Computed values

TiWN (space group Cm, no. 8) | DFT (LDA) | mean density of states in a window of roughly ±0.2 eV centred on E<sub>F</sub> 0.365 states/eV per atom
rock-salt indium nitride | rev-vdW-DF2 (remark: doubtful) | mean density of states in a window of roughly ±0.2 eV centred on E<sub>F</sub> 0.014 states/eV per atom
Ag<sub>3</sub>In<sub>3</sub>SnSb (space group Pm, no. 6), +2.4% equibiaxial strain in (010), other strain components zero | DFT-r2SCAN | mean density of states in a window of roughly ±0.2 eV centred on E<sub>F</sub> 0.368 states/eV per atom | energy relative to the unstrained structure 9.460 meV atom⁻¹ | average of the two in-plane principal stresses (tension taken as positive) 2.402 GPa
Cu2ZnSnO4 (space group P4mm), at 3 GPa | r2SCAN+D3(BJ) | mean density of states in a window of roughly ±0.2 eV centred on E<sub>F</sub> 0.244 states/eV per atom
Ca2HfRuO6 (space group P4/mmm, #123) | DFT-r2SCAN (remark: doubtful) | mean density of states in a window of roughly ±0.2 eV centred on E<sub>F</sub> 0.200 states/eV per atom | spin polarisation near the Fermi level -90.56 % | largest atomic spin magnetic moment 1.148 μB
Y<sub>2</sub>Ti<sub>2</sub>O<sub>3</sub>S<sub>3</sub> (space group P-4m2, no. 115), external pressure of 2.5 GPa | DFT-PBEsol | mean density of states in a window of roughly ±0.2 eV centred on E<sub>F</sub> 0.553 states/eV per atom | spin polarisation near the Fermi level -9.76 % | largest atomic spin magnetic moment 0.132 μB
hexagonal close-packed platinum, +4.5% equibiaxial strain in (0001), other strain components zero | DFT-PBE | mean density of states in a window of roughly ±0.2 eV centred on E<sub>F</sub> 2.508 states/eV per atom | average v<sub>F</sub> 2.750 10⁵ m/s | energy relative to the unstrained structure 97.26 meV atom⁻¹ | average of the two in-plane principal stresses (tension taken as positive) 18.12 GPa
VNbSe<sub>4</sub> (space group Cmmm, no. 65) | DFT-PBE | mean density of states in a window of roughly ±0.2 eV centred on E<sub>F</sub> 0.783 states/eV per atom | spin polarisation near the Fermi level 46.37 % | largest atomic spin magnetic moment 1.343 μB
Ni<sub>2</sub>SeS (space group P-6m2, no. 187) | AM05 | mean density of states in a window of roughly ±0.2 eV centred on E<sub>F</sub> 0.663 states/eV per atom | average v<sub>F</sub> 3.623 10⁵ m/s
CaRu2P2 (space group I4/mmm) | DFT-PBE | mean density of states in a window of roughly ±0.2 eV centred on E<sub>F</sub> 0.282 states/eV per atom
Na<sub>2</sub>PdH<sub>2</sub> (space group I4/mmm, no. 139) | DFT (LDA) | mean density of states in a window of roughly ±0.2 eV centred on E<sub>F</sub> 0.085 states/eV per atom
Hf<sub>4</sub>ZrN<sub>5</sub> (space group R-3m, no. 166), +3% equibiaxial strain in (010), other strain components zero | DFT-r2SCAN | mean density of states in a window of roughly ±0.2 eV centred on E<sub>F</sub> 0.314 states/eV per atom
Co<sub>4</sub>SiGe (space group P-6m2, no. 187) | WC | mean density of states in a window of roughly ±0.2 eV centred on E<sub>F</sub> 0.983 states/eV per atom
Ni<sub>2</sub>Pt<sub>2</sub>GeSi<sub>3</sub> (space group Pm, no. 6), ε_[010] = -1.6%, uniaxial | RPBE (remark: doubtful: the k-mesh, or the interpolation on it, may be too coarse) | mean density of states in a window of roughly ±0.2 eV centred on E<sub>F</sub> 0.307 states/eV per atom
AlTaSe<sub>2</sub>Te<sub>2</sub>, 2D form, uniaxially strained by -1.5% along a shortest lattice vector | DFT-PBEsol | mean density of states in a window of roughly ±0.2 eV centred on E<sub>F</sub> 0.253 states/eV per atom | uniaxial stress (tension positive) -0.780 N/m
PdFeCoNi (space group Pmm2) | DFT-PBEsol | mean density of states in a window of roughly ±0.2 eV centred on E<sub>F</sub> 1.036 states/eV per atom | average v<sub>F</sub> 2.717 10⁵ m/s | spin polarisation near the Fermi level -70.96 % | largest atomic spin magnetic moment 2.716 μB
WMoC<sub>2</sub> (space group P6<sub>3</sub>/mmc, no. 194) | DFT-PBEsol | mean density of states in a window of roughly ±0.2 eV centred on E<sub>F</sub> 0.282 states/eV per atom
Cu (copper) | vdW-DF-C09 | mean density of states in a window of roughly ±0.2 eV centred on E<sub>F</sub> 0.285 states/eV per atom | average v<sub>F</sub> 11.37 10⁵ m/s
NbTiSi2 (space group Pmmm) | DFT-PBEsol | mean density of states in a window of roughly ±0.2 eV centred on E<sub>F</sub> 0.606 states/eV per atom | average v<sub>F</sub> 4.486 10⁵ m/s
PbSiGe<sub>2</sub> (space group R3m, no. 160), -3% isotropic strain within the (11-20) plane | DFT-PBE (remark: doubtful: the k-mesh, or the interpolation on it, may be too coarse) | mean density of states in a window of roughly ±0.2 eV centred on E<sub>F</sub> 0.142 states/eV per atom | average v<sub>F</sub> 5.426 10⁵ m/s
CuFe (space group P-6m2, no. 187), -1% isotropic strain within the (10-10) plane | DFT-PBE | mean density of states in a window of roughly ±0.2 eV centred on E<sub>F</sub> 0.764 states/eV per atom | average v<sub>F</sub> 3.790 10⁵ m/s | spin polarisation near the Fermi level -44.62 % | largest atomic spin magnetic moment 2.441 μB | energy relative to the unstrained structure 1.031 meV atom⁻¹ | average of the two in-plane principal stresses (tension taken as positive) -1.443 GPa; vs measured: unstrained Fe0.5Cu0.5 (alloy, Fm-3m): ordered moment 2.35 μB (for Fe, low-temperature saturation magnetization)
Ag<sub>3</sub>In<sub>3</sub>AuSb (space group Pmm2, no. 25) | rev-vdW-DF2 | mean density of states in a window of roughly ±0.2 eV centred on E<sub>F</sub> 0.354 states/eV per atom
Ni<sub>4</sub>SiGe<sub>3</sub> (space group Pm, no. 6), applied [001]–[010] shear of +1.2% | DFT-PBEsol | mean density of states in a window of roughly ±0.2 eV centred on E<sub>F</sub> 0.271 states/eV per atom | energy relative to the unstrained structure 0.504 meV atom⁻¹ | σ<sub>shear</sub> 1.085 GPa
WMo (space group Ama2, no. 40), ε_[010] = +2.4%, uniaxial | WC | mean density of states in a window of roughly ±0.2 eV centred on E<sub>F</sub> 0.445 states/eV per atom
Mg<sub>4</sub>ReN<sub>4</sub> (space group P-43m, no. 215), +3% isotropic strain within the (001) plane | DFT-PBE | mean density of states in a window of roughly ±0.2 eV centred on E<sub>F</sub> 0.442 states/eV per atom | spin polarisation near the Fermi level 36.40 % | largest atomic spin magnetic moment 1.454 μB
CrMnO<sub>4</sub> (space group Cmmm, no. 65), external pressure of 5 GPa | DFT-r2SCAN | mean density of states in a window of roughly ±0.2 eV centred on E<sub>F</sub> 0.203 states/eV per atom | spin polarisation near the Fermi level -98.58 % | largest atomic spin magnetic moment 2.597 μB
Nb2S3Se (space group P3m1) | DFT-PBE | mean density of states in a window of roughly ±0.2 eV centred on E<sub>F</sub> 0.868 states/eV per atom
Zr<sub>3</sub>AlN (space group Cmcm, no. 63), -0.5% isotropic strain within the (001) plane | DFT-PBEsol | mean density of states in a window of roughly ±0.2 eV centred on E<sub>F</sub> 0.603 states/eV per atom
HfZrPtP (space group P21/m) | DFT-PBEsol | mean density of states in a window of roughly ±0.2 eV centred on E<sub>F</sub> 0.484 states/eV per atom
MoCoNiSi<sub>6</sub> (space group I4mm, no. 107) | RPBE | mean density of states in a window of roughly ±0.2 eV centred on E<sub>F</sub> 0.344 states/eV per atom
LaNi<sub>2</sub>Si<sub>2</sub> (space group I4/mmm, no. 139), lattice parameters set to LaNi<sub>2</sub>Ge<sub>2</sub> values | DFT-PBEsol | mean density of states in a window of roughly ±0.2 eV centred on E<sub>F</sub> 0.777 states/eV per atom
Pr<sub>2</sub>CuO<sub>4</sub> (praseodymium cuprate) (space group I4/mmm, no. 139) | DFT-r2SCAN | mean density of states in a window of roughly ±0.2 eV centred on E<sub>F</sub> 0.434 states/eV per atom | spin polarisation near the Fermi level 83.48 % | largest atomic spin magnetic moment 1.693 μB; vs measured: ordered moment 0.4 μB (for Cu, neutron diffraction)